First-principles data

PBEsol gives a neutral vacancy on the molybdenum sublattice (next to 2 S, 1 Se and 3 Te) in a sheet of Mo4SeS3Te4 (36-atom supercell) (remark: doubtful) a work function Φ of 5.4 eV. PBEsol gives the ScCsF4 (100) surface [I-4m2, #119] (4.1 Å thick layer) a calculated minimum direct energy gap of 6.145 eV. PBE+D3(BJ) gives a zinc atom occupying a cadmium lattice site in PbCdSSe [R3m, #160] (substituted fraction x = 1/7) a calculated largest gap near E_F of 0.496 eV and a calculated gap between the highest occupied and lowest unoccupied levels of 0.496 eV. PET-OMat-S (machine-learned potential) predicts that Ni2FeMn [I-4m2, #119] (remark: not the ground state) has an elastic tensor component C44 of 134.6 GPa. PET-MAD-S 1.6+D3(BJ) (machine-learned potential) gives BiSbBr6 [C2, #5] an incompressibility of 13 GPa. revPBE gives HfMoN2 [P-6m2] a DOS within ~0.4 eV of E_F of 0.547 states/eV per atom. HSE06@PBE predicts that the Cs2HF (11-20) surface [R-3m, #166] (6.5 Å thick layer) has a conduction band minimum below the vacuum level of 0.7 eV. LDA predicts that a neutral bismuth-on-selenium antisite (site 2 of 4) in a sheet of BiSb3Se4Te2 (relative to the pure elements, supercell of 20 atoms) (remark: doubtful: it includes the strain energy of another functional's geometry) has a formation energy E_f of 0.9 eV. PBE gives ordered W0.75Mo0.25Si2 [P2/m, #10] a DOS within ~0.4 eV of E_F of 0.126 states/eV per atom. PBEsol gives a tantalum atom occupying a niobium lattice site in AlB2-type NbB2 [P6/mmm, #191] (biaxial ε_∥ = +1.2% on (0001), doping level 1/8) a DOS within ~0.4 eV of E_F of 0.316 states/eV per atom. MACE-MPA-0 (machine-learned potential) predicts that β-Sn3N4 has an elastic tensor component C44 of 27.87 GPa, a Poisson's ratio (Voigt–Reuss–Hill average) of 0.370, a Vickers hardness (empirical model) of 5.521 GPa, a v_L (polycrystal) of 5.561 km/s, a S-wave velocity of the polycrystalline material of 2.527 km/s and a θ_D from the mean sound velocity of 329.4 K. Experimentally, Sn3N4 (Fd-3m) has a nanoindentation hardness of 13 GPa (polycrystal, load 0.003 N, nanoindentation). revPBE gives the (100) surface of LiFeAs [P4/nmm] (7.6 Å film) a DOS within ~0.2 eV of E_F of 0.628 states/eV per atom, a spin polarization near the Fermi level of -27.71 % and a highest spin moment of any atom of 2.319 μB. SevenNet-l3i5+D3(BJ) (machine-learned potential) gives LaScTaNbO8 [I-4] an atomic volume of 13 A^3/atom. SevenNet-0 (machine-learned potential) gives GaAlZnSe4 [I-4, #82] an atomic volume of 25 A^3/atom. PBE predicts that the ordered FeSe0.5Te0.5 (11-20) surface [P-6m2, #187] (6.0 Å thick layer) has an avg. NN distance r_NN of 2.352 Å, a slab thickness between the outermost nuclei of 6.165 Å and a smallest interatomic separation of 2.214 Å. RPBE predicts that the SnMgAs2 (11-20) surface [R3m, #160] (4.3 Å thick layer) has an ionization potential of 5.2 eV. PBE0@PBE gives the Mg3Pb2SnSe6 (010) surface [C2/m, #12] (18.5 Å thick layer) a calculated E_g of 1.5 eV. rev-vdW-DF2 predicts that Sb substituting for Se (site 5 of 7) in Al8Se7S [Pm] (1 in 14) has a substitution energy E_sub of 2.7 eV. r2SCAN gives the ZnPtY2 (110) surface [P4/mmm, #123] (12.6 Å thick layer) a work function Φ of 3.4 eV. PBE gives a thin (10-10)-oriented layer of In5Mg (film thickness ca. 10 Å, Miller–Bravais indices {11-20} in the hexagonal parent, Ag substitution at the outermost In positions) an avg. NN distance r_NN of 2.846 Å, a thickness between the outermost atoms of 6.566 Å and a substituent–host NN distance in the slab of 2.790 Å. PBE gives TaTiBa2O6 [P4/mmm, #123] a unit-cell parameter a of 4.073 Å and a unit-cell parameter c of 8.169 Å. MS2 predicts that KLaTi2O6 [I-42m] has a heat of formation of -3.2 eV per atom. PET-OMAD-S+D3(BJ) (machine-learned potential) gives the Cd2PI (11-20) surface [P3m1, #156] (4.3 Å thick layer) a surface energy of 0.4 J m-2. PBEsol gives Cu2CdTiS4 [I-42m] a heat of formation of -0.7 eV per atom. r2SCAN predicts that a neutral vacancy on the zirconium sublattice (next to 6 N) in Zr5CN4 [C2/m, #12] (relative to the pure elements, supercell of 30 atoms) has a formation energy E_f of 2.9 eV. rigid-ion Morse (force field) gives the (100) surface of MgSiO3 [C2/m] (15.5 Å film) a surface energy of 1.2 J m-2. PBEsol gives the GaInPSb (11-20) surface [P3m1, #156] (8.4 Å thick layer) a conduction band minimum below the vacuum level of 3.9 eV. LDA gives a thin (110)-oriented layer of CuY (approximately 7 Å thick, with Zn on the outermost Y sites) a DOS within ~0.2 eV of E_F of 0.613 states/eV per atom. AM05 gives a bismuth atom occupying a niobium lattice site in WNbS3Se [P3m1, #156] (substituted fraction x = 1/4) a DOS within ~0.4 eV of E_F of 0.283 states/eV per atom. SCAN gives the (11-20) surface of GaAl2Sb3 [P3m1] (8.7 Å film) a calculated E_g of 0.9 eV. PBEsol gives the TiO2 (001) surface [Pnma, #62] (4.5 Å thick layer) an avg. NN distance r_NN of 1.852 Å, a slab thickness between the outermost nuclei of 3.224 Å and a smallest interatomic separation of 1.804 Å. PBE+D3 predicts that a 2D form of romarchite (SnO) (2-layer slab) has an ionization potential of 4.5 eV. Experiment gives SnO (P4/nmm) an ionisation energy of 4.65 eV (film, p-type, measured in air, photoelectron spectroscopy in air).